DFT results

Task: estimate the GGA-PBE result for CsRbF2 (space group R-3m).
Answer: volume per atom 26.1 Å^3/atom

Q: What does GGA-PBEsol give for anatase-type ZrO2 (space group I41/amd, No. 141) ([001] axis strained uniaxially by +1%) (remark: without LO-TO splitting)?
A: The ω_max(Γ) is 620 1/cm.
Measurements on unstrained ZrO2 (monoclinic, P21/c) find a highest zone-centre phonon of 757 cm⁻¹ (highest Raman-active mode, Raman spectroscopy).

Q: What does PET-MAD-S 1.6 (machine-learned potential) give for ordered ZrSe0.5S0.5 (space group Imm2, No. 44) (remark: without LO-TO splitting)?
A: The ω_max(Γ) is 296 1/cm.

Q: What does LAK give for BaBi2 (space group P6/mmm, No. 191) (remark: doubtful)?
A: The average DOS within approximately ±0.2 eV of the Fermi level is 0.659 states/eV per atom and the avg. Fermi velocity vF is 5.603 10⁵ m/s.

Q: What does r²SCAN give for Rb2Co3CrF12 (space group C2/m, No. 12)?
A: The largest single-site spin moment (m_max) is 3.060 μ_B.

Task: estimate the PET-OMat-S+D3(BJ) (machine-learned potential) result for Na2LiS3 (space group Amm2, No. 38) (under 3 GPa).
Answer: volume per atom 18.2 Å^3/atom

Task: estimate the EAM (force field) result for NiCuAl2 (space group R3m, No. 160) (remark: doubtful: it relaxed to a cell whose proportions differ from the given one's by over 8%; without LO-TO splitting).
Answer: ω_max(Γ) 299 1/cm

Q: What does rVV10 give for BN (space group P-6m2, No. 187)?
A: The volume per atom is 9.1 Å^3/atom.
Measurements on BN (F-43m) find a volume of 5.91 Å³/atom (diffraction).

Q: What does r²SCAN give for Cs2AuInI6 (space group P4/mmm, No. 123)?
A: The formation energy from the elements is -1.10 eV per atom.

Task: estimate the r²SCAN result for BaPbZrHfO6 (space group I-4, No. 82).
Answer: hole conductivity effective mass (directional harmonic mean) 1.186 m0

Q: What does GGA-PBE give for La2TiBiO6 (space group P4/mmm, No. 123)?
A: The largest single-site spin moment (m_max) is 0.179 μ_B.

Q: What does GGA-PBE give for SrHgPCl (space group Pmm2, No. 25)?
A: The calculated bandgap is 0.47 eV.

Q: What does MACE-MPA-0 (machine-learned potential) give for a sheet of C (-1% uniaxial strain in its plane, at right angles to a shortest lattice vector) (remark: without LO-TO splitting)?
A: The ω_max(Γ) is 1249 1/cm.

Q: What does LAK give for LaY2LuO6 (space group P3m1, No. 156)?
A: The hole conductivity effective mass (directional harmonic mean) is 1.408 m0.

Q: What does revTPSS give for BiTiO3 (space group Pm-3m, No. 221) (under 6 GPa)?
A: The calculated bandgap is 0.00 eV.

Task: estimate the MACE-MPA-0 (machine-learned potential) result for ilmenite LiNbO3.
Answer: volume per atom 11.7 Å^3/atom
In experiments on it, the volume is 11.26 Å³/atom (diffraction).

Q: What does MACE-MPA-0 (machine-learned potential) give for In4AlP2Sb3 (space group Imm2)?
A: The volume per atom is 30.5 Å^3/atom.

Q: What does LDA give for WO2F2 (space group Pmc21, No. 26) (-2% isotropic strain within the (100) plane)?
A: The hole conductivity effective mass (directional harmonic mean) is 1.522 m0, the ΔE vs. the undeformed cell is 13.16 meV atom⁻¹ and the average in-plane stress (tensile positive) is -6.341 GPa.

Q: What does HSE06@PBE give for AgTaO3 (space group Pm-3m, No. 221)?
A: The calculated bandgap is 3.41 eV.

Task: estimate the rev-vdW-DF2 result for B6N5P (space group R32, No. 155) (under 4 GPa).
Answer: ΔV/V -8.710 %

Task: estimate the GGA-PBE result for NdPd2As2 (space group I4/mmm).
Answer: crystal density 8.607 g cm⁻³, mean nearest-neighbor separation 2.691 Å, a-axis lattice constant 4.308 Å, cell parameter along the c axis 10.54 Å and mean Nd-site bond distance (CN = 16) 3.350 Å

Q: What does PET-OMat-S (machine-learned potential) give for rock-salt NaH (+2% isotropic strain within the (001) plane) (remark: without LO-TO splitting)?
A: The ω_max(Γ) is 541 1/cm.
When unstrained NaH (Fm-3m) is measured, the highest zone-centre phonon is 500.3 cm⁻¹ (powder, zone-centre TO phonon).

Task: estimate the SevenNet-l3i5 (machine-learned potential) result for rock-salt ErS (remark: not the ground state).
Answer: longitudinal acoustic velocity (polycrystalline average) 4.246 km/s, transverse wave speed cT in a polycrystalline solid 2.031 km/s and Debye temperature derived from elastic moduli 248.8 K

Task: estimate the LDA result for LiZnN (space group P-43m) (remark: doubtful: it includes the strain energy of another functional's geometry).
Answer: formation energy from the elements -0.55 eV per atom
In the lab, LiZnN (F-43m) shows a formation enthalpy of -137 kJ/mol (powder, high-temperature oxide melt drop solution calorimetry).

Q: What does GLLB-SC give for ilmenite-type ZnSnO3 (space group R-3) (+3% biaxial strain in the (0001) plane) (remark: doubtful)?
A: The hole conductivity effective mass (directional harmonic mean) is 2.696 m0.

Task: estimate the GGA-PBE result for TiMoAl2 (space group Pmmm, No. 47).
Answer: volume per atom 15.7 Å^3/atom

Task: estimate the PBE+D3(BJ) result for Li2AgAl3O6 (space group C2/m) (-1.6% biaxial strain in the (001) plane).
Answer: electron band mass 0.46 m0

Task: estimate the LDA result for FeCoC2O6 (space group R-3, No. 148) (-1.6% isotropic strain within the (0001) plane).
Answer: lattice strain perpendicular to the (0001) planes 2.161 %

Task: estimate the PBE+D3 result for Bi2S3 (space group R-3m, No. 166) (remark: without LO-TO splitting).
Answer: ω_max(Γ) 263 1/cm

Task: estimate the LDA (VWN) result for ZnLa2P2Te (space group P-6m2, No. 187).
Answer: calculated bandgap 1.12 eV

Task: estimate the r²SCAN result for BaMoS4 (space group I41/a, No. 88) (uniaxial strain ∥ [001]: -3%, transverse dimensions constant).
Answer: mean nearest-neighbor separation 2.358 Å, minimum distance from Ba to its nearest neighbors 3.228 Å and longest Ba bond length in the first coordination shell 3.238 Å

Q: What does GGA-PBEsol give for InAl2As2Sb (space group Imm2) (-3% uniaxial strain along [001])?
A: The hole conductivity effective mass (directional harmonic mean) is 0.128 m0.